Simulation summary

According to HSE06@PBE, sodium orthostannate (space group P1̄, no. 2) has a calculated band gap of 3.7 eV.
According to GW (G0W0@PBE), STO (space group R3m, no. 160) (+0.75% equibiaxial strain in (112̄0)) has a calculated band gap of 3.8 eV. As measured, unstrained SrTiO3 (perovskite, Pm-3m) has a band gap of 3.3 eV.
At the PW91 level, Si3GeSn2 (space group Imm2) shows a calculated band gap of 0.2 eV.
According to DFT (LDA), the Y-Hf-Ta compound YHf₂Ta (space group Pmm2, no. 25) (-2.4% equibiaxial strain in (001)) has a calculated band gap of 0.0 eV.
According to GW (G0W0@PBEsol), GaAl₂P₃ (gallium aluminum phosphide) (space group I4̄m2, no. 119) (-2% equibiaxial strain in (100)) has a calculated band gap of 1.9 eV.
At the GW (G0W0@PBE) level, tetragonal PTO shows a calculated band gap of 3.3 eV.
According to HSE06@PBE, Lu₂SSe₂ (space group P6̄m2, no. 187) has a calculated band gap of 1.9 eV.
At the GW (G0W0@PBE) level, boron nitride (space group P6̄m2, no. 187) shows a calculated band gap of 6.0 eV. Experimentally, it has an optical gap of 6.04 eV (deep-UV cryogenic micro-photoluminescence of the exciton).
According to HSE06@PBE, ZnSnO₂ (zinc tin oxide) (space group P4mm, no. 99) has a calculated band gap of 2.2 eV.
At the HSE06@PBE level, SbF3 (space group Fm-3m) shows a calculated band gap of 5.2 eV. Experiment gives SbF3 (Ama2) an optical gap of 4.3 eV (UV-vis-NIR absorption edge).
At the DFT-PBE level, CaBaSn2O6 (space group Amm2) (at 8 GPa) shows a calculated band gap of 1.7 eV.
According to r2SCAN+D3(BJ), K2NaCl3 (space group P-3m1) (+2.4% biaxial strain in the (0001) plane) has a calculated band gap of 5.7 eV.
According to r2SCAN+rVV10, TaWS₂Se₂ (space group P3m1, no. 156) (+1.5% equibiaxial strain in (0001)) has a calculated band gap of 0.0 eV.
According to hybrid DFT (HSE06), an isolated sheet of ZrSeTe has a calculated band gap of 0.0 eV.
At the B3LYP level, SrPbSn2O6 (space group Pmm2) (on the lattice of BaPbSn2O6) shows a calculated band gap of 2.5 eV.
At the MS2 level, the La-Pd-Sn compound LaPdSn (space group P6̄2m, no. 189) shows a calculated band gap of 0.0 eV.
At the PBE0@PBE level, the Sr-Mg-Bi compound SrMg₂Bi₂ (space group P3̄m1, no. 164) (under uniaxial strain of +2.4% in the [112̄0] direction) shows a calculated band gap of 1.6 eV.
At the RPBE level, In₃GaO₆ (indium gallium oxide) (space group R3, no. 146) (under uniaxial strain of +2.4% in the [0001] direction) shows a calculated band gap of 1.2 eV.
At the GW (G0W0@PBE) level, zinc-blende InP (space group F-43m) (-1% biaxial strain in the (001) plane) shows a calculated band gap of 0.9 eV. Experiment gives unstrained InP (zincblende, F-43m) a band gap of 1.34 eV (300 K, direct).
According to DFT (LDA), PtNiSi₂ (platinum nickel silicide) (space group Pmn2₁, no. 31) (-0.8% equibiaxial strain in (001)) has a calculated band gap of 0.0 eV.
At the hybrid DFT (HSE06) level, In2Ga2N3As (space group Pm) (-0.75% uniaxial strain along [100]) (remark: doubtful: the step to a band edge, which was taken from another method's bands, may not hold here) shows a calculated band gap of 0.0 eV.
According to hybrid DFT (HSE06), an isolated sheet of Sn₂S₃Se has a calculated band gap of 1.7 eV.
At the DFT-PBEsol level, the Pd-Ni compound PdNi₇ (space group P2/m, no. 10) (+1.5% equibiaxial strain in (001)) shows a calculated band gap of 0.0 eV.
At the GW (G0W0@PBE) level, ZrCoBi (space group F-43m) shows a calculated band gap of 1.2 eV.
According to hybrid DFT (HSE06), In₂GaAlP₄ (indium gallium aluminum phosphide) (space group P3m1, no. 156) has a calculated band gap of 1.5 eV. In the lab, Al0.25Ga0.25In0.5P (alloy, F-43m) shows a band gap of 2.25 eV (disordered alloy, at direct-indirect crossover composition).
At the DFT-PBE level, C15 TaCo2 (space group Fd-3m) (+2.4% uniaxial strain along [001]) shows a calculated band gap of 0.0 eV.
At the hybrid DFT (HSE06) level, YInN2 (space group P-3m1) shows a calculated band gap of 1.8 eV.
At the RPBE level, zinc telluride (space group F4̄3m, no. 216) (under uniaxial strain of +1.6% in the [001] direction) shows a calculated band gap of 1.0 eV. Experimentally, unstrained ZnTe (F-43m) has a band gap of 2.2 eV (approximate).
At the DFT-PBEsol level, LuRbTe₂ (lutetium rubidium telluride) (space group I4/mcm, no. 140) shows a calculated band gap of 1.6 eV.
According to DFT (LDA), a sheet of GaAs has a calculated band gap of 0.3 eV.
According to DFT-PBEsol, beta-diantimony tetroxide (space group C2/c, no. 15) has a calculated band gap of 2.2 eV. Experiment gives SbO2 (Pna21) a band gap of 3.26 eV (powder, UV-vis absorption at room temperature).
At the HSE06@PBE level, As2O2Te (space group R3m) shows a calculated band gap of 0.7 eV.